Computed values

1. trigonal TiNbAlC (P3̄m1, #164), N atom occupying a C lattice site (next to 6 Nb), 12.5% N: r2SCAN meta-GGA lattice constant a 3.073 Å, lattice constant c 13.86 Å, mean dopant–neighbour distance over the 6 closest atoms 2.173 Å, relative change in volume per atom -0.478 %
2. ZnSnSe2 (Pm): DFT (PBEsol) lattice constant a 4.035 Å, b 4.118 Å, lattice constant c 6.462 Å
3. alpha-GeSe: rev-vdW-DF2 lattice constant a 10.98 Å, b 3.885 Å, lattice constant c 4.388 Å, density 5.381 g/cm3, nearest-neighbor distance averaged over all atoms 2.589 Å, mean interlayer spacing ⟨d⟩ 5.488 Å; vs measured: a = 10.842, b = 3.839, c = 4.395 Å (295 K, powder XRD, on the paper's own axes), density 5.6 g/cm³
4. rutile TiO₂, vanadium atom occupying a Ti lattice site, 1 in 8: DFT (PBEsol) lattice constant a 4.599 Å, lattice constant c 2.939 Å, mean dopant–neighbour distance over the 6 closest atoms 1.947 Å, relative change in volume per atom -0.222 %
5. tetragonal ordered Sn₀.₁Si₀.₄Ge₀.₅ (I4̄, #82): DFT-LDA lattice constant a 8.865 Å, lattice constant c 5.614 Å
6. monoclinic MgZn₂O₃ (C2, #5): DFT (PBEsol) lattice constant a 10.23 Å, b 4.560 Å, lattice constant c 6.441 Å, density 4.744 g/cm3, nearest-neighbor distance averaged over all atoms 1.970 Å, interaxial angle β in the conventional cell 108.8 deg
7. triclinic ordered Sn₀.₂₅Ge₀.₃₇₅Si₀.₃₇₅ (P1, #1), Al atom occupying a Si lattice site (site 4 of 6), 1 in 12: DFT (PBEsol) lattice constant a 4.100 Å, b 7.126 Å, lattice constant c 13.62 Å, mean dopant–neighbour distance over the 4 closest atoms 2.490 Å, relative change in volume per atom 0.506 %
8. orthorhombic KHg₂ (Imma, #74): r2SCAN meta-GGA lattice constant a 5.216 Å, b 7.936 Å, lattice constant c 9.200 Å; vs measured: a = 5.16, b = 8.1, c = 8.77 Å (diffraction, on the paper's own axes)
9. TiTaNbC3 (P3m1), Hf substituting for Ti, 1 in 4: DFT (PBE) lattice constant a 3.156 Å, lattice constant c 7.727 Å, mean dopant–neighbour distance over the 6 closest atoms 2.257 Å, relative change in volume per atom 1.785 %
10. zinc-blende AlP, Cd atom occupying an Al lattice site, 1 in 16: DFT (PBEsol) lattice constant a 5.491 Å, mean dopant–neighbour distance over the 4 closest atoms 2.509 Å, relative change in volume per atom 1.109 %
11. RbCd4As3 (R-3m), C substituting for As (4-fold site), 16.7% C: DFT (PBEsol) lattice constant a 4.349 Å, lattice constant c 36.84 Å, mean dopant–neighbour distance over the 4 closest atoms 2.445 Å, relative change in volume per atom -4.869 %
12. wurtzite AlAs: DFT-LDA lattice constant a 3.983 Å, lattice constant c 6.547 Å